Simulation summary

Calculations on ordered In₀.₅Al₀.₅Ni in P4/mmm with DFT-PBEsol yield an elastic Debye temperature of 384.8 K.
With SevenNet-0 (machine-learned potential), we obtain for Be₂Ge in Fm3̄m a volume of 13.4 Å³ per atom.
Calculations on CoV₁₁ in Immm (under uniaxial strain of -1.2% in the [001] direction) with DFT-HSE06 yield a theoretical band gap of 0.00 eV.
Experimentally, Ag3Sn (Pmmn) has a formation enthalpy of -18.8 kJ/mol (extrapolated from measurements at 327 to 427 K, at 298 K, by electromotive force measurements). Calculations on Ag3Sn in Imm2 with SCAN (remark: doubtful: it includes the strain energy of another functional's geometry) yield an energy of formation of 0.06 eV per atom.